Computed values

We ran r²SCAN+D3(BJ) on Li3Cl2Br (space group I4/mmm) and found that its volume per atom is 17.6 Å^3/atom.
When WTiO4 (space group I-4m2) is calculated with PET-OMAD-S (machine-learned potential), the volume per atom is 10.9 Å^3/atom.
We ran PBE on dicobalt carbide (space group Pnnm) and found that its volume per atom is 9.1 Å^3/atom. As measured, it has a volume of 9.38 Å³/atom (diffraction).
When Ag3ClF2 (space group I4/mmm) is calculated with PBEsol, the volume per atom is 16.5 Å^3/atom.
We ran MACE-MPA-0+D3(BJ) (machine-learned potential) on Ga3Te2Se (space group Cm) and found that its volume per atom is 27.6 Å^3/atom.
We ran PET-OMat-S (machine-learned potential) on Al2Ni (space group P-3m1) and found that its volume per atom is 13.8 Å^3/atom.
When Al2SiO5 (space group Cmcm) is calculated with PET-MAD-S 1.6+D3(BJ) (machine-learned potential), the volume per atom is 9.1 Å^3/atom. Experiment gives Al2SiO5 (P-1) a volume of 9.17 Å³/atom (diffraction).
We ran SevenNet-l3i5 (machine-learned potential) on sodium ozonide (space group I4/mcm) and found that its volume per atom is 12.8 Å^3/atom. In the lab, NaO3 (Imm2) shows a volume of 13.33 Å³/atom (diffraction).
We ran LDA on Cd3Br5Cl (space group Cm) and found that its volume per atom is 25.5 Å^3/atom.
We ran PBEsol on Hf3Ru3BiAs2 (space group P3) and found that its volume per atom is 17.1 Å^3/atom.
We ran MACE-MPA-0 (machine-learned potential) on ordered Ta0.5Nb0.5P (space group Pc) and found that its volume per atom is 15.5 Å^3/atom.
We ran SevenNet-l3i5 (machine-learned potential) on ordered MgIn1.5Ga0.5O4 (space group R-3m) and found that its volume per atom is 12.7 Å^3/atom.
When LiAlW2O8 (space group P2) is calculated with PBE, the volume per atom is 10.6 Å^3/atom.
When W2MoS3Se3 (space group Cm) is calculated with r²SCAN+D3(BJ), the volume per atom is 19.3 Å^3/atom.
When ordered ZnSe0.2Te0.8 (space group R3m) is calculated with r2SCAN, the volume per atom is 27.4 Å^3/atom.
When InScO3 (space group C2/m) is calculated with PBE, the volume per atom is 13.1 Å^3/atom.
When nitinol (space group P4/mmm) is calculated with MEAM (force field), the volume per atom is 13.5 Å^3/atom. As measured, TiNi (P21/m) has a volume of 13.70 Å³/atom (diffraction).
We ran PET-OMat-S (machine-learned potential) on ordered Si2.5Sn0.25Ge0.25C2 (space group P1) and found that its volume per atom is 12.9 Å^3/atom.
When ordered SnSi0.5Ge1.5N4 (space group Pm) is calculated with PBEsol, the volume per atom is 13.1 Å^3/atom.
When Sr2CaHg3 (space group P-3m1) is calculated with MACE-MPA-0 (machine-learned potential), the volume per atom is 31.2 Å^3/atom.
We ran SevenNet-0 (machine-learned potential) on Nb4NiSi (space group P4/mcc) and found that its volume per atom is 16.2 Å^3/atom.
When Ga2NP (space group P3m1) is calculated with PBE, the volume per atom is 16.1 Å^3/atom.
When W2MoGe2Si4 (space group Imm2) is calculated with PBE, the volume per atom is 14.2 Å^3/atom.
We ran PBE on tantalum (space group Im-3m) and found that its volume per atom is 18.3 Å^3/atom. Experiment gives Ta (Im-3m) a volume of 18.01 Å³/atom (diffraction).
We ran PBEsol on SnGeSb2Se2Te3 (space group Cm) and found that its volume per atom is 29.3 Å^3/atom.
When ordered Ga0.25In0.75As (space group Pmm2) is calculated with PET-OMat-S+D3(BJ) (machine-learned potential), the volume per atom is 27.1 Å^3/atom.
We ran PBEsol on NiFe (space group R-3m) and found that its volume per atom is 10.8 Å^3/atom. Measurements on NiFe (P4/mmm) find a volume of 11.49 Å³/atom (diffraction).
We ran SevenNet-l3i5 (machine-learned potential) on Li3In (space group Fm-3m) and found that its volume per atom is 18.3 Å^3/atom.
When GaBP2 (space group R3m) is calculated with r2SCAN, the volume per atom is 15.8 Å^3/atom.
We ran PBE on NiCuIn2 (space group P4/mmm) and found that its volume per atom is 16.5 Å^3/atom.
When Rb2SnBr5Cl (space group I4mm) is calculated with PBE, the volume per atom is 36.2 Å^3/atom.
When AuCuSn2 (space group P-3m1) is calculated with PBEsol, the volume per atom is 20.3 Å^3/atom.